formula; space group; method; remark; computed energy band gap [eV]; measured
ordered Sn0.25Ge0.5Si0.25; I-42d; r²SCAN; -; 0.67; -
dysprosium iridium germanide DyIrGe; Pnma; r²SCAN; 4f levels left out; 0.00; -
CaGe3Se4; Pm; DD-r2SCANH with spin-orbit coupling; -; 0.89; -
CuZn2AlS4; I-42m; HSE; -; 3.14; -
ZnCl2; I-42d; HSE; -; 5.66; -
CdGa4As4S; Cm; HSE; -; 1.43; -
Hg4Te3S; P-4m2; HSE; -; 0.00; -
gadolinium magnesium oxide Gd2MgO4; Pnma; HSE; -; 4.59; -
BaSr3Ti4O12; I4mm; HSE; -; 3.39; Ba0.25Sr0.75TiO3 (alloy, Pm-3m): band gap 3.4 eV (film, UV-vis spectrophotometry)
ordered BeSe0.5S0.5; P-4m2; TASK; -; 3.72; -
BaSrLuBiO6; Pc; HSE; -; 3.62; -
Cd2ZnTe2Se; Cmc21; HSE; -; 1.75; -
SrAlRuO5; C2/c; HSE; -; 2.40; -
Ba(N3)Cl; P21/m; r2SCANh; -; 5.28; -
rubidium neodymium telluride RbNdTe4; P4/nbm; r²SCAN; 4f levels left out; 0.48; -
vysotskite (PdS); -; HSE; -; 0.85; optical gap 1.6 eV (at an unstated temperature)